Calculated properties

Formula, Space group, Case, Functional, Volume [Å³/atom], observed
Sr2Co3O5, Immm, -, rigid-ion Morse (force field), 13.1, -
AuAgBi4, P4/mmm, -, vdW-DF-cx, 29.1, -
D019 WCo3, P63/mmc, +3% biaxial strain in the (10-10) plane, DFT-r2SCAN, 11.8, unstrained WCo3 (P63/mmc): volume = 11.69 Å³/atom (diffraction)
BP, R-3m, -, TM, 11.5, BP (F-43m): volume = 11.77 Å³/atom (diffraction)
AlB4N5, R3m, -1% biaxial strain in the (0001) plane, PET-OMat-S+D3(BJ) (machine-learned potential), 6.6, -
AsNbSb3Ta3, Cm, -, PET-OMAD-S (machine-learned potential), 19.8, -
Ag2BaPtSi, I4mm, -, r²SCAN+rVV10, 21.7, -
TiTaMnNi, F-43m, +1% biaxial strain in the (001) plane, DFT-HSE06, 13.7, -